Computed values

| compound | symmetry | case | measured | theory | calculated smallest direct gap [eV] |
|---|---|---|---|---|---|
| gallium indium oxide (GaInO₃) | P6₃/mmc | - | GaInO3 (β-Ga2O3 type, C2/m): band gap = 3.3 eV (approximate) | DFT-HSE06 | 3.157 |
| Zn₄Hg₂SeSTe₄ | C2 | in the Cd₄Hg₂SeSTe₄ lattice | - | DFT-HSE06 | 0.690 |
| S | P3221 | -1.5% uniaxial strain along [1-100] | - | DFT-HSE06 | 3.154 |
| ordered Ge₂.₅Si₀.₅N₄ | R3̄m | (0001) plane strained biaxially by -2.4% | - | PBE0@PBE | 4.147 |
| LiGaAs₂O₇ | C2 | - | - | PBE0@PBE | 5.207 |
| sodium lithium iridium oxide (NaLiIr₂O₄) | P2/m | (010) plane strained biaxially by -2.4% | - | DFT-PBE | 1.572 |
| Mg₂TiGeO₆ | R3 | in the Mg₂SnGeO₆ lattice | - | DFT-HSE06 | 4.695 |
| cubic SrTiO3 | Pm-3m | -4.5% uniaxial strain along [111] | unstrained SrTiO3 (cubic perovskite, Pm-3m): smallest direct gap = 3.77 eV (single crystal, 300 K, spectroscopic ellipsometry) | GW (G0W0 from PBE) | 3.347 |
| Hf₃Se₅S | - | sheet, isotropic in-plane strain of +1.6% | - | HSE06@PBE | 2.509 |
| HgZnSeTe | R3m | - | - | PBE0 | 0.768 |
| ZrTiO4 | Pmma | -4.5% biaxial strain in the (001) plane, other dimensions held | unstrained ZrTiO4 (alloy, Pbcn): band gap = 3.65 eV (diffuse reflectance at room temperature) | DFT-HSE06 | 4.101 |
| ScBPAs | R3m | - | - | HSEsol+SOC | 1.339 |
| CuP₂SbSe₆ | P3̄1c | (112̄0) plane strained biaxially by +1.6% | - | PBE0 | 2.199 |
| Ga₂BAl₃N₆ | P31m | (0001) plane strained biaxially by -2% | - | HSE06@PBE | 5.022 |
| Ge₂CO₆ | C2 | (001) plane strained biaxially by +1.6% | - | DFT-PBEsol | 3.688 |
| potassium magnesium arsenide (KMgAs) | P4/nmm | - | - | GW (G0W0 from LDA) | 1.861 |
| ordered AlAs₀.₅P₀.₅ | P3m1 | (101̄0) plane strained biaxially by -1.5% | - | GW (G0W0 from PBE) | 2.453 |
| CuInC₂O₆ | R3̄ | - | - | DFT-HSE06 | 2.131 |
| stannic sulfide (SnS₂) | - | sheet | - | DFT-HSE06 | 2.660 |
| corundum-type gallium sesquioxide | - | - | smallest direct gap = 5.3 eV (α (corundum)) | GW (G0W0 from PBE) | 4.904 |
| ordered Sc₀.₅In₀.₅N | C2/m | - | - | DFT-PBEsol | 2.138 |
| strontium phosphide (Sr₃P₄) | Fdd2 | - | - | DFT-r2SCAN | 1.256 |
| calcium titanium trioxide (CaTiO₃) | Pm3̄m | in the SrTiO₃ lattice | unstrained CaTiO3 (orthorhombic perovskite, Pnma): smallest direct gap = 3.5 eV (Gamma-Gamma, approximate) | PBEsol0 | 4.406 |
| HfSi₅Ge₆ | Cm | - | - | PBE0@PBE | 1.604 |
| ordered In₀.₆Al₀.₄P | R3m | +2.4% axial strain along [0001] at fixed cross-section | In0.6Al0.4P (alloy, P63mc): band gap = 2.23 eV (nanostructure, 300 K, photoluminescence) | PBE+D3(BJ) | 1.014 |
| Li2TaNbO6 | R-3 | - | - | SCAN | 3.334 |
| strontium copper nitride (SrCuN) | P6₃/mmc | - | - | HSEsol | 0.616 |
| CdZn4Te5 | I-4m2 | +1% uniaxial strain along [001] | - | DFT-PBE | 1.230 |
| ordered ZnSe₀.₅Te₀.₅ | R3m | (0001) plane strained biaxially by -3% | unstrained ZnSe0.5Te0.5 (alloy, F-43m): band gap = 2.12 eV | HSE06@PBE | 1.224 |
| tin zinc oxide (SnZnO₂) | P4mm | - | - | WC | 1.796 |
| tin magnesium oxide (Sn₃MgO₄) | - | sheet, isotropic in-plane strain of +0.75% | - | TPSS | 2.884 |
| scandium orthoaluminate (ScAlO₃) | C2/m | (001) plane strained biaxially by -0.8% | - | DFT-PBEsol | 4.385 |